First-principles data

Formula & Symmetry & Case & experiment & Theory & Remark & Result \\
\hline
orthorhombic manganese iron cobalt phosphide MnFe$_{2}$Co$_{3}$P$_{3}$ & Amm2 & - & - & PET-OMat-S (machine-learned potential) & - & heat of formation -0.57 eV per atom \\
Co2InSb & P21 & - & - & PET-OMat-S (machine-learned potential) & - & cell volume per atom 15.9 Å^3/atom \\
monoclinic TiSiO$_{4}$ & C2 & - & - & PBE & - & mean Ti–neighbor distance (4 nearest neighbors) 1.815 Å \\
orthorhombic W$_{2}$MoGeSi$_{5}$ & Fmm2 & (010) surface, film thickness 6.8 Å & - & PET-MAD-S 1.6 (machine-learned potential) & - & γ$_{surf}$ 2.36 J/m^2 \\
Sc2GeSiO7 & Cm & - & - & PBEsol & - & G$_{Hill}$ 59.18 GPa; Young's modulus (Voigt–Reuss–Hill average) 156.8 GPa; frequency of the highest optical mode at Γ in the computed cell 1072 1/cm; ν$_{VRH}$ 0.325; v$_{L}$ (polycrystal) 7.724 km s⁻¹; polycrystalline transverse sound velocity 3.934 km s⁻¹ \\
NaTl-type LiZn & Fd-3m & Cd substituting for Zn, 1 in 16 & - & LDA & - & near-Fermi-level density of states (DOS, window half-width ≈ 0.4 eV) 0.312 states/eV per atom \\
monoclinic magnesium cadmium zinc oxide MgCd$_{2}$ZnO$_{4}$ & Pm & neutral antisite Mg on the Zn sublattice, 32-atom cell, chemical potentials of the pure elements & - & PBEsol & - & defect formation energy -2.47 eV \\
monoclinic BiSbSTe$_{2}$ & Cm & - & - & MACE-MPA-0 (machine-learned potential) & - & heat of formation -0.23 eV per atom \\
trigonal AuCuSnBi intermetallic & P3m1 & - & - & PET-OMAD-S (machine-learned potential) & without LO-TO splitting & ω$_{max}$(Γ) 193 1/cm \\
tetragonal titanium niobium nitride TiNbN$_{2}$ & I4$_{1}$/amd & (001) surface, film thickness 6.4 Å & - & PBEsol & doubtful & workfunction 2.87 eV \\
α-GaN & - & - & formation enthalpy = -160 kJ/mol (298 K, thermochemical tables) & PBE & - & heat of formation -0.46 eV per atom \\
tetragonal lithium tungsten oxide Li$_{4}$WO$_{4}$ & I4/m & (101) surface, film thickness 8.8 Å & - & PET-OMat-S (machine-learned potential) & - & γ$_{surf}$ 0.42 J/m^2 \\
tetragonal NbSiP & P4/nmm & - & - & PBEsol & - & a 3.399 Å; c 7.716 Å \\
tetragonal KH$_{2}$N & P4$_{2}$/ncm & (100) surface, film thickness 12.4 Å & - & PET-OMat-S+D3(BJ) (machine-learned potential) & - & γ$_{surf}$ 0.20 J/m^2 \\
α-AlF3 & R-3c & neutral Al vacancy, 32-atom cell & - & PBE & - & net magnetic moment of the simulation cell (spin only) 3 Bohr magnetons; largest on-site spin moment 0.387 Bohr magnetons \\
trigonal indium gallium nitride In$_{2}$GaN$_{3}$ & P3m1 & neutral missing N atom (site 5 of 6), simulation box of 36 atoms & - & PBEsol & - & average outward movement of the atoms coordinating the defect site -0.090 Å; maximum atomic displacement in the host lattice 0.135 Å \\
monoclinic ordered In$_{0.6}$Ga$_{0.4}$As & Cm & neutral missing Ga atom (site 2 of 2), 30-atom cell, chemical potentials of the pure elements & - & PBE & - & defect formation energy 3.14 eV \\
triclinic Zr$_{2}$Sn$_{2}$S$_{3}$Se$_{5}$ & P1 & neutral antisite S on the Se sublattice (site 1 of 5), 24-atom cell, chemical potentials of the pure elements & - & PBE+D3(BJ) & - & defect formation energy -0.29 eV \\
monoclinic scandium gallium indium nitride ScGa$_{3}$In$_{2}$N$_{6}$ & Pm & - & - & RPBE & - & calculated band gap 0.65 eV \\
trigonal Si$_{2}$CGe & P3m1 & (11$\bar{2}$0) surface, film thickness 6.9 Å & - & r2SCAN & - & ionisation energy 4.62 eV \\
trigonal copper indium aluminum oxide Cu$_{2}$InAlO$_{4}$ & P$\bar{3}$m1 & (10$\bar{1}$0) surface, film thickness 13.5 Å & - & r2SCAN+rVV10 & - & ionisation energy 4.84 eV \\
MnP-type NiGe & - & (100) surface, film thickness 8.0 Å & - & r2SCAN & - & workfunction 4.77 eV \\
rhombohedral potassium rubidium tin oxide KRbSn$_{2}$O$_{3}$ & R$\bar{3}$m & neutral missing K atom, simulation box of 28 atoms & - & PBEsol & - & average outward movement of the atoms coordinating the defect site 0.174 Å; maximum atomic displacement in the host lattice 0.174 Å \\
orthorhombic indium gallium aluminum antimonide InGaAlSb$_{3}$ & Imm2 & (010) surface, film thickness 6.7 Å & - & PET-OMat-S+D3(BJ) (machine-learned potential) & - & γ$_{surf}$ 0.65 J/m^2 \\
trigonal VNbCN & P3m1 & (11$\bar{2}$0) surface, film thickness 5.8 Å & - & PBE & - & average nearest-neighbor distance ⟨d$_{NN}$⟩ 1.998 Å; slab thickness between the outermost nuclei 4.356 Å; shortest interatomic distance d$_{min}$ 1.891 Å \\
orthorhombic Zr$_{2}$CSi & Pmc2$_{1}$ & neutral missing Si atom, simulation box of 32 atoms & - & PBEsol & - & near-Fermi-level density of states (DOS, window half-width ≈ 0.4 eV) 0.396 states/eV per atom \\
monoclinic AsNbS$_{4}$ & Cm & 2D slab, layer number N = 1 & - & PBEsol & - & calculated band gap 0.00 eV \\
cubic MnCo intermetallic & Pm$\bar{3}$m & (110) surface, film thickness 7.9 Å & - & r2SCAN & - & net magnetic moment μ 2.30 μB/atom \\
monoclinic ordered W$_{0.5}$Mo$_{0.5}$S$_{2}$ & C2/m & 2D slab, layer number N = 1 & W0.5Mo0.5S2 (alloy, P63/mmc): band gap = 2.2 eV (1 layer, 300 K, scanning tunnelling spectroscopy) & HSE06 & - & calculated band gap 2.38 eV \\
orthorhombic ordered SnS$_{0.5}$Se$_{0.5}$ & Amm2 & 2D slab, number of layers: 2 & - & HSE06@PBE & doubtful & calculated lowest direct bandgap 1.185 eV \\
trigonal ordered PtS$_{0.5}$Se$_{1.5}$ & P3m1 & Se-site I (site 3 of 3), with 16.7% iodine & - & PBE+D3(BJ) & - & a 3.746 Å; c 9.918 Å; mean dopant–neighbour distance over the 3 closest atoms 2.781 Å; lattice volume change on a per-atom basis 5.477 % \\
monoclinic yttrium aluminum gallium nitride YAlGaN$_{3}$ & Cc & - & - & PBE & doubtful: it includes the strain energy of another functional's geometry & ΔH$_{mix}$ relative to YAl$_{2}$N$_{3}$ (Cmc21) and YGa$_{2}$N$_{3}$ (Cmc21) 0.312 meV atom⁻¹ \\